DFT results

[SCAN] AlBi2O6Sc (space group R3, no. 146): effective mass of electrons = 0.55 m_e
[GGA-PBEsol] O10Ta3V (space group Pm, no. 6), +1.5% biaxial strain parallel to (100): frequency of the lowest Γ-point optical mode (negative values denote imaginary frequencies) = -170.0 cm-1
[PET-OMat-S (machine-learned potential)] AgAlCuPt (space group Pmmm, no. 47), uniaxial strain ∥ [001]: +2.4%: average volume per atom = 14.9 Å3/atom
[GGA-PBEsol] Se4Sn3Te2 (space group P-3m1, no. 164): density of states N(E) averaged over approximately EF ± 0.2 eV = 0.282 states/eV per atom
[rVV10] SSnTe (space group P-6m2, no. 187), in the WSTe lattice: density of states N(E) averaged over approximately EF ± 0.4 eV = 0.510 states/eV per atom
[GGA-PBE] AuCl6Cs2Na (space group I4/mmm, no. 139), at 6 gigapascals: effective mass of electrons = 0.75 m_e
[GGA-PBEsol] L10 PdPt, -1.5% biaxial strain parallel to (001): density of states N(E) averaged over approximately EF ± 0.2 eV = 1.820 states/eV per atom, energy relative to the unstrained structure = 5.168 meV/atom, average in-plane stress (σxx + σyy)/2 (tensile > 0) = -3.705 GPa
[GGA-PBEsol] Sn2GeSiO8 (space group Cmmm), +1.2% uniaxial strain along [001]: lattice constant a = 6.328 Å, length of lattice vector b = 6.474 Å, lattice parameter c = 6.095 Å, mass per unit volume = 6.200 g/cm^3, mean distance to the closest neighbouring atom = 1.866 Å, shortest Ge nearest-neighbour distance = 1.850 Å
[BLYP] La3O6Y (space group Pm, no. 6), -1% biaxial strain parallel to (001): average volume per atom = 16.7 Å3/atom
[GGA-PBEsol] Li2Ni3SbO8 (space group R-3m): lattice constant a = 5.781 Å, lattice parameter c = 14.62 Å, mass per unit volume = 5.178 g/cm^3, mean distance to the closest neighbouring atom = 1.925 Å, shortest Sb nearest-neighbour distance = 2.002 Å, first-shell Sb bond distance (max.) = 2.002 Å
[GGA-PBE] ordered Zr0.5Ti0.5PtSi2 (space group Pm, no. 6), -0.75% biaxial strain parallel to (010): density of states N(E) averaged over approximately EF ± 0.2 eV = 0.361 states/eV per atom, energy relative to the unstrained structure = 1.184 meV/atom, average in-plane stress (σxx + σyy)/2 (tensile > 0) = -1.472 GPa
[GGA-PBEsol] RbCuCrN2 (space group P-4m2) (remark: doubtful): E_f = -0.03 eV/atom
[PBE+D3(BJ)] PbO (space group P4/nmm), on the lattice of SnO: frequency of the lowest Γ-point optical mode (negative values denote imaginary frequencies) = 94.30 cm-1
[GGA-PBE] LaO6Pb2Ta (space group Amm2, no. 38) (remark: doubtful): hole effective mass mh* harmonically averaged over directions = 1.028 m_e
[GGA-PBEsol] N2O3Zr3 (space group Cmcm, no. 63), uniaxial strain ∥ [001]: -1%: lattice constant a = 4.045 Å, length of lattice vector b = 10.61 Å, lattice parameter c = 10.47 Å, mass per unit volume = 5.171 g/cm^3, mean distance to the closest neighbouring atom = 2.097 Å, shortest Zr nearest-neighbour distance = 2.076 Å
[GGA-PBE] Ag5CuSn2 (space group Immm): density of states N(E) averaged over approximately EF ± 0.2 eV = 0.326 states/eV per atom
[rSCAN] CoNiSi4 (space group I41/amd, no. 141), uniaxial strain ∥ [110]: -1.6%: density of states N(E) averaged over approximately EF ± 0.4 eV = 0.180 states/eV per atom
[GW (G₀W₀@PBEsol)] ReO3-type tungsten trioxide, under biaxial strain of +3% in the (001) plane, other dimensions fixed: computed smallest direct gap = 1.808 eV [measured: unstrained WO3 (P21/c): smallest direct gap 3.5 eV (direct optical gap, photoelectrochemical)]
[revPBE] AgNi (space group P-6m2, no. 187): E_f = 0.32 eV/atom
[MACE-MPA-0 (machine-learned potential)] Cu2GaO4Sc (space group P-3m1, no. 164) (remark: without LO-TO splitting): highest-frequency Γ mode without LO–TO splitting = 680 cm-1
[GGA-PBEsol] MoSnTe4 (space group P2/m, no. 10): average volume per atom = 27.7 Å3/atom
[GW (G₀W₀@PBE)] magnesium germanium nitride (space group P3m1, no. 156): computed smallest direct gap = 0.786 eV [measured: MgGeN2 (Pna21): band gap 4.28 eV (film, optical transmittance)]
[GGA-PBEsol] S6SnTa3 (space group P63/mcm, no. 193), under biaxial strain of -2.4% in the (11-20) plane, other dimensions fixed: mean distance to the closest neighbouring atom = 2.471 Å, shortest Ta nearest-neighbour distance = 2.436 Å, first-shell Ta bond distance (max.) = 2.480 Å
[GGA-PBE] WCoPtNi (space group Pmmm), +0.8% biaxial strain in the (001) plane: density of states N(E) averaged over approximately EF ± 0.2 eV = 1.333 states/eV per atom, mean Fermi speed = 2.220 10⁵ m/s